DFT results

At the r2SCAN, of the electrons alone, at long wavelengths level, orthorhombic BaHgS₂ (Pmc2₁) shows a birefringence of 0.038 and an optical refractive index of 2.475.

According to r²SCAN, tetragonal CaMg₂NSb (P4/mmm) has a high-frequency dielectric constant ε_∞ of 12.58, a lowest optical phonon frequency of 70 1/cm and a wavenumber of the highest vibrational mode at the Brillouin zone center with TO–LO splitting of 487 1/cm.

At the r2SCAN+rVV10 level, orthorhombic BrF₃ (Cmc2₁) shows a net spin moment of 0.0 Bohr magnetons per atom.

At the rev-vdW-DF2 level, tetragonal BiLaOSe₂ (P4/nmm) shows a crystallographic density D_x of 6.92 g/cc and an energy above the lowest-energy combination of other phases of 8 meV per atom.

According to HSE06 with spin-orbit coupling, monoclinic In₂Se₃ (C2) has a difference between the minimum direct gap and the fundamental gap (HSE06+SOC) of 0.51 eV and a valley splitting at the valence band maximum (HSE06) of 8 meV.

At the r²SCAN level, rhombohedral Mg₃Se₈ (R3̄) shows a crystallographic density D_x of 4.47 g/cc, an energy above the lowest-energy combination of other phases of 147 meV per atom, a crystal binding energy relative to isolated atoms of 2.97 eV/atom and a Fermi-level density of states of 0.48 per eV per atom.

At the r²SCAN level, tetragonal AcAsO₄ (I4₁/a) shows a Fröhlich α_e of 2.38, an E_b of the large electron polaron of 119.1 meV, a Fröhlich α_h of 9.49, an ε_∞ (polaron model input) of 3.51, a static dielectric constant used in the polaron calculation of 14.2 and an average LO phonon energy of 48 meV.

At the r²SCAN level, orthorhombic CRe₂SiTh (Cmcm) shows a hyperbolic window width ΔE of 0.00 eV, a C* of 5, a CIE 1976 lightness (L*) of 76, a CIELAB a* of 4, a colour coordinate b* of 4 and a minimum plasma frequency over polarization directions of 2.82 eV.

At the r2SCAN+rVV10 level, tetragonal CsSe₄TaTl₂ (I4̄2m) shows an average volume per atom of 33 Å³/atom.

According to r²SCAN, tetragonal AlBe₂LiS₄ (I4̄2m) has a high-frequency dielectric constant ε_∞ of 4.55, a wavenumber of the lowest optical phonon at the Γ point of 186 1/cm, a wavenumber of the highest vibrational mode at the Brillouin zone center with TO–LO splitting of 612 1/cm and a mean wavenumber of the polar vibrational modes of 434 1/cm.

At the isotropic Eliashberg theory in PBEsol level, hexagonal GaThZn (P6̄m2) shows a superconducting T_c within the isotropic approximation to Eliashberg theory of 3.1 K.

At the r²SCAN level, orthorhombic Br₆Ra₂Sr (Immm) shows a high-frequency dielectric constant ε_∞ of 3.07.

According to PBEsol, Ti3NbCN3 (R3m) has a constant-volume pressure rise per kelvin at 300 K from DFT-PBEsol of 6.17 MPa/K.

At the r²SCAN level, rhombohedral Bi₂PbS₄ (R3̄m) shows a high-frequency dielectric constant ε_∞ of 12.21.

At the PBE against the same mixture level, cubic CaGa₃ (Pm3̄m) (compare: mixture) shows an E(compound) − E(competing-phase mixture) in DFT-PBE of 113 meV per atom.

At the r²SCAN level, Tl2DyCuSe3 (R3m) shows a ΔH_f of -1.1 eV/atom.

At the r²SCAN level, tetragonal F₅GaSc₂Se₂ (I4̄m2) (remark: without LO-TO splitting) shows a highest optical phonon frequency at Γ of 515 1/cm.

According to r²SCAN, natrotantite (Na₂O₁₁Ta₄) (temperature: 300) has a largest eigenvalue of κ_lat (r2SCAN, phonon BTE, T = 300 K) of 2.58 W/mK, a r2SCAN-BTE orientationally averaged lattice thermal conductivity at 300 K in the isotopically pure limit of 1.90 W/mK, a four-phonon scattering fraction for heat-carrying modes at 300 K from the Boltzmann transport equation with r2SCAN of 27 % and a Λ_50 at 300 K (phonon BTE, r2SCAN) of 6.4 nm.

According to r²SCAN, tetragonal CdInNa₂Pd₄ (P4/mmm) has an average volume per atom of 17 Å³/atom.

According to r2SCAN+rVV10, cubic perovskite Cl₃PbRb (Pm3̄m) has a ΔH_f of -1.7 eV/atom.

At the r²SCAN level, alpha-BLi₃N₂ shows an electron effective mass of 0.75 m0.

According to r2SCAN+rVV10, CaPtN (Pmmm) has a ΔH_f of -0.8 eV/atom.

According to a learned potential, quasi-harmonic to first order, on a structure that the potential relaxed and DFT didn't, GdRh3B2 (P6/mmm) has an average linear thermal expansion coefficient at 300 K (machine-learning potential) of 9.2 ×10⁻⁶ K⁻¹, a Grüneisen γ (300 K, ML potential) of 2.20, a thermal pressure coefficient at 300 K from a machine-learning potential of 6.04 MPa/K, an α_a(300 K) from a machine-learned interatomic potential of 1.4 ×10⁻⁶ K⁻¹, a linear thermal expansivity parallel to b at T = 300 K (machine-learned force field) of 1.4 ×10⁻⁶ K⁻¹ and a MLIP-predicted c-axis CTE at 300 K of 24.8 ×10⁻⁶ K⁻¹.

At the r²SCAN level, beta-O₂Te (Pbca) shows an average volume per atom of 16 Å³/atom. In experiments on it, the volume is 15.36 Å³/atom (diffraction).